hexagonal strontium oxide (P63/mmc, #194), started as wurtzite / PBE+D4 / cell volume per atom 20.8 Å³ per atom [measured: SrO (Fm-3m): volume = 17.01 Å³/atom (diffraction)]
tetragonal VHfCN (P4/mmm, #123), -1% biaxial strain in the (001) plane / DFT-PBE (remark: doubtful) / spin polarisation near the Fermi level 9.05 % / maximum local spin moment 0.200 μB / energy relative to the unstrained structure 4.149 meV per atom
hexagonal AuCuAl2O4 (P-6m2, #187), at 9 GPa / DFT-PBEsol / lattice parameter a 2.823 Å / c-axis lattice parameter 11.65 Å / D_calc 7.816 g/cm^3 / mean NN distance 1.890 Å
monoclinic AlW3Mo4 (P2, #3), +2.4% shear strain between [010] and [100] / PET-MAD-S 1.6 (machine-learned potential) / energy relative to the unstrained structure 2.790 meV per atom / shear stress τ 2.417 GPa